Cs2ScBiTe4 in P2/m
functional: PET-MAD-S 1.6 (machine-learned potential)
compression modulus: 28 GPa

monoclinic LuPd in P2_1/m, #11
functional: r2SCAN meta-GGA
cell parameter a: 3.609 Å
lattice parameter b: 4.490 Å
length of lattice vector c: 5.442 Å
theoretical density: 11.23 g cm⁻³
mean NN distance: 2.829 Å
average nearest-neighbor distance around Lu (CN = 7): 2.914 Å

orthorhombic CHf2N3Nb2 in Cmmm, #65
functional: HSE06 hybrid DFT
remark: doubtful: it includes the strain energy of another functional's geometry
ΔEf: -1.29 eV/atom

Ba2CrTaSO5 in I4mm
functional: LAK
remark: not the ground state
net magnetization: 0.30 μB/atom

tetragonal Ge2Ti2Y in I4/mmm, #139
functional: HSE06 hybrid DFT
average volume per atom: 19.1 Å^3/atom

monoclinic MgNaO2Rb in C2/c, #15, 20 GPa
functional: DFT (PBEsol)
calculated minimum direct band gap: 3.963 eV

rhombohedral Al2As4PSb3 in R3m, #160
functional: HSE06 hybrid DFT
average volume per atom: 29.6 Å^3/atom

monoclinic HfSe4Sn in C2/m, #12, cell parameters taken from HfSnS4
functional: BEEF-vdW
calculated electronic band gap: 0.00 eV

rhombohedral AgAu2In6Ni3 in R-3, #148, +4.5% isotropic strain within the (0001) plane
functional: r2SCAN meta-GGA
cell parameter a: 7.559 Å
length of lattice vector c: 15.23 Å
theoretical density: 9.033 g cm⁻³
mean NN distance: 2.624 Å
distance from indium to the closest atom in its first coordination shell: 2.711 Å
maximum first-shell In–neighbour separation r_max: 2.948 Å

half-Heusler MgPtSb, -1% isotropic strain within the (110) plane
functional: HSE06 hybrid DFT
average DOS within approximately ±0.2 eV of the Fermi level: 0.341 states/eV per atom
mean Fermi speed: 9.600 10⁵ m/s
strain energy per atom: 2.226 meV/atom
avg. in-plane stress (+ = tension): -1.863 GPa

trigonal HfMoS2Te2 in P3m1, #156
functional: LDA (VWN)
average DOS within approximately ±0.2 eV of the Fermi level: 0.402 states/eV per atom

rhombohedral NSSc2 in R3m, #160
functional: PET-OMat-S (machine-learned potential)
min. optical phonon freq. at Γ (imag. as negative): 210.3 cm⁻¹

monoclinic AlGa2InSe6 in Cm, #8
functional: r2SCAN meta-GGA
remark: without LO-TO splitting
maximum zone-center phonon frequency (no LO-TO splitting): 306 cm⁻¹

tetragonal MnS4SnTl2 in I-42m, #121
functional: DFT (PBEsol)
Debye temperature from elastic constants: 174.7 K

D022 Pd3Ta, +2.4% [100] uniaxial strain
functional: DFT (PBEsol)
average volume per atom: 15.0 Å^3/atom
experiment: unstrained Pd3Ta (I4/mmm): volume 15.01 Å³/atom (diffraction)

Pb5SnTe6 in C2/m
functional: r2SCAN meta-GGA
cell parameter a: 7.971 Å
lattice parameter b: 13.81 Å
length of lattice vector c: 7.974 Å
theoretical density: 7.706 g cm⁻³
mean NN distance: 3.229 Å
∠(a, c) of the conventional cell: 109.4 deg